K3ErCl6 (P21/c): calculated and measured properties

Volume. Calculations give 28.6 Å³/atom with r2SCAN+rVV10. In the lab it is 29.79 Å³/atom (diffraction).